First-principles data

γ-TiCu in P4/nmm; EAM (force field); average volume per atom: 15 Å³ per atom [expt.: volume = 14.22 Å³/atom (diffraction)]
SnSi7 in Cm; PBEsol; average volume per atom: 22 Å³ per atom
MnZrO3 in R3c; rigid-ion Morse (force field); average volume per atom: 12 Å³ per atom
Rb2FBr in P4/mbm, -0.5% uniaxial strain along [100]; MACE-MPA-0 (machine-learned potential); average volume per atom: 32 Å³ per atom
TaNbP4 in Cm, -0.75% uniaxial strain along [100]; PBE; average volume per atom: 16 Å³ per atom
Sr2TiSnO6 in Fm-3m; MACE-MPA-0+D3(BJ) (machine-learned potential); average volume per atom: 13 Å³ per atom
Sc2InAlO6 in R3, at 6 GPa; PBEsol; average volume per atom: 11 Å³ per atom
hafnium(IV) silicate in I4_1/amd; CHGNet 0.3.0 (machine-learned potential); average volume per atom: 11 Å³ per atom [expt.: volume = 10.73 Å³/atom (diffraction)]
GeSc2Se2Te2 in Imm2, +1% uniaxial strain along [010]; PET-OMAD-S (machine-learned potential); average volume per atom: 26 Å³ per atom
zinc-blende magnesium telluride; r²SCAN; average volume per atom: 34 Å³ per atom [expt.: MgTe (P63mc): volume = 32.42 Å³/atom (diffraction)]
Nb2SSe3 in P-6m2; GFN1-xTB (tight binding); average volume per atom: 17 Å³ per atom
Sr2SnPbO6 in I4/m; MACE-MPA-0 (machine-learned potential); average volume per atom: 15 Å³ per atom
SiGe in R-3m, -0.5% biaxial strain in the (11-20) plane; Tersoff (force field); average volume per atom: 21 Å³ per atom
VTaO4 in Cmmm, at 5 GPa; MACE-MPA-0 (machine-learned potential); average volume per atom: 11 Å³ per atom
B20 cobalt monosilicide, -1% uniaxial strain along [001]; PBE; average volume per atom: 11 Å³ per atom
CaGa2 in P6/mmm, started as P6/mmm; LDA; average volume per atom: 20 Å³ per atom
Ba2TiSnO6 in P4/mmm, +2% uniaxial strain along [001]; MACE-MPA-0 (machine-learned potential); average volume per atom: 14 Å³ per atom
molybdenum mononitride in P6_3/mmc; r²SCAN; average volume per atom: 10 Å³ per atom [expt.: MoN (P63mc): volume = 10.01 Å³/atom (diffraction)]
Ca3Fe2MnO8 in P2_1; PBE+U; average volume per atom: 12 Å³ per atom
PtCd2 in Fm-3m; MACE-MPA-0 (machine-learned potential); average volume per atom: 22 Å³ per atom
Pd5Ge2Si3 in C2/m, at 2 GPa; PET-OMAD-S (machine-learned potential); average volume per atom: 15 Å³ per atom
W4Mo3 in C2/m; EAM (force field); average volume per atom: 16 Å³ per atom
IrCuAl4 in P4/mmm; PBEsol; average volume per atom: 17 Å³ per atom
CdZn4Se3Te2 in R3m; SevenNet-l3i5 (machine-learned potential); average volume per atom: 27 Å³ per atom